CoNiCu2 (space group I-4m2), Fe substituting for Co, 12.5% Fe by DFT-PBEsol -> a 3.533 angstrom, c-axis lattice parameter 6.975 angstrom, avg. dopant–NN distance (12 neighbors) 2.494 angstrom, relative variation of the volume per atom 0.349 %
1T-germanium(II) iodide by rev-vdW-DF2 -> a 4.244 angstrom, c-axis lattice parameter 6.902 angstrom, ρ 5.036 g/cm^3, mean nearest-neighbour (NN) spacing 3.018 angstrom, mean interlayer distance 6.902 angstrom [expt.: a = 4.249, c = 6.833 Å (hexagonal, single crystal)]
YNbO4 (space group P2/c) by DFT-PBEsol -> a 5.090 angstrom, lattice parameter b 5.394 angstrom, c-axis lattice parameter 5.281 angstrom
rhombohedral elemental bismuth (space group R-3m, rhombohedral), tin on a lattice site, 6.25% Sn by DFT-PBE -> a 4.552 angstrom, c-axis lattice parameter 12.16 angstrom, avg. dopant–NN distance (3 neighbors) 3.060 angstrom, relative variation of the volume per atom -1.247 %
B5N2P2As (space group Cm) by DFT-PBE -> a 15.56 angstrom, lattice parameter b 3.012 angstrom, c-axis lattice parameter 4.267 angstrom
tetragonal Zn2BVAs4 (space group I-4, tetragonal), boron-site silicon, 1 in 4 by DFT-PBEsol -> a 5.405 angstrom, c-axis lattice parameter 10.91 angstrom, avg. dopant–NN distance (4 neighbors) 2.355 angstrom, relative variation of the volume per atom 2.534 %
tetragonal HfZr3O8 (space group P-4m2, tetragonal), oxygen-site nitrogen (site 2 of 4), 6.25% N by DFT-PBEsol -> a 3.585 angstrom, c-axis lattice parameter 10.33 angstrom, avg. dopant–NN distance (2 neighbors) 2.105 angstrom, relative variation of the volume per atom 0.346 %
chalcopyrite copper aluminum selenide (space group I-42d, tetragonal) by DFT-PBE -> a 5.647 angstrom, c-axis lattice parameter 11.16 angstrom, ρ 4.639 g/cm^3, mean nearest-neighbour (NN) spacing 2.433 angstrom, average distance from Al to its 4 nearest neighbors 2.430 angstrom [expt.: a = 5.607 Å, density 4.7 g/cm³ (chalcopyrite)]